Computed values

- tetragonal TiH2: PET-MAD-S 1.6 (machine-learned potential) (remark: doubtful: it relaxed to a cell whose proportions differ from the given one's by over 8%) K0 116 GPa [experimental value: bulk modulus 142 GPa (powder, synchrotron X-ray diffraction to 90 GPa)]
- ordered Sn0.375Ge0.625 (P-43m): PET-OMAD-S (machine-learned potential) K0 52 GPa
- Zr2N2S (P-3m1), -1.5% biaxial strain in the (0001) plane: DFT (PBEsol) K0 186 GPa
- Pd, under an applied pressure of 4 GPa: PET-OMAD-S (machine-learned potential) K0 219 GPa [experimental value: Pd (fcc, Fm-3m) at ambient pressure: bulk modulus 180 GPa]
- AlB2-type YB2 (P6/mmm): DFT (PBEsol) K0 173 GPa
- ordered BaTe0.75Se0.25 (Pm-3m): PET-OMAD-S (machine-learned potential) K0 32 GPa
- AuAg2In (P-6m2): DFT (PBEsol) K0 104 GPa
- ordered In0.5Al0.5N (R-3m), lattice parameters set to ScAlN2 values: DFT-LDA K0 303 GPa
- WSi3C4 (P3m1): DFT (PBEsol) K0 230 GPa
- Ba2HfO4 (I4/mmm): PET-OMAD-S (machine-learned potential) K0 114 GPa
- ordered Rb0.5K0.5Cl (P4/mmm): DFT (PBE) K0 15 GPa [experimental value: Rb0.5K0.5Cl (alloy, rock salt, Fm-3m): bulk modulus 16.9 GPa (300 K, adiabatic, from single-crystal constants, resonance)]
- GaSb, biaxial ε∥ = +2%, (001) plane: DFT (PBEsol) K0 47 GPa [experimental value: unstrained GaSb (zincblende, F-43m): bulk modulus 57 GPa]
- sphalerite-type CdSe: PET-OMAD-S (machine-learned potential) K0 51 GPa [experimental value: CdSe (P63mc): bulk modulus 53 GPa]
- AlTaC2 (R-3m): DFT (PBEsol) K0 261 GPa
- HgAlGaS4 (I-4): PET-OMAD-S (machine-learned potential) K0 40 GPa
- ordered Ta0.5Nb0.5Ru (P4/mmm): DFT (PBEsol) K0 254 GPa
- ZnO (Cmc21): DFT (PBEsol) K0 145 GPa [experimental value: ZnO (wurtzite, P63mc): bulk modulus 142.6 GPa]
- La4P3Se (Pm-3m): DFT (PBEsol) K0 80 GPa
- C15 HfNi2: DFT (PBEsol) K0 197 GPa
- rock-salt LiCl: DFT (PBE) K0 32 GPa [experimental value: bulk modulus 29.7 GPa (NaCl structure, 298 K, adiabatic)]
- ε-HfH2 (I4/mmm): DFT-LDA K0 164 GPa
- Cu3Au-type Ag3Au: PET-OMAD-S (machine-learned potential) K0 123 GPa
- Al3GaP4 (P-43m): PET-OMAD-S (machine-learned potential) K0 82 GPa
- HfWC (P3m1): SevenNet-0 (machine-learned potential) K0 249 GPa
- TaW3 (Cmmm): EAM (force field) K0 277 GPa
- AlBAs2 (R3m): DFT (PBEsol) K0 90 GPa
- ordered Ta0.5Nb0.5C (P4/nmm), superlattice with a 2 + 2 repeat: DFT (PBEsol) K0 333 GPa
- AlN, biaxial ε∥ = +1%, (10-10) plane: DFT (PBEsol) K0 192 GPa [experimental value: unstrained AlN (wurtzite, P63mc): bulk modulus 220 GPa]
- B2 PtAl (Pm-3m): DFT (PBEsol) K0 202 GPa
- Ba2CuO2Cl (R-3m): PET-OMAD-S (machine-learned potential) K0 44 GPa
- Mg2Si (Fm-3m), -1.5% uniaxial strain along [001]: DFT (PBEsol) K0 58 GPa [experimental value: unstrained Mg2Si (Fm-3m): bulk modulus 55 GPa]
- CaZn2O3 (I4/mmm): SevenNet-0 (machine-learned potential) K0 134 GPa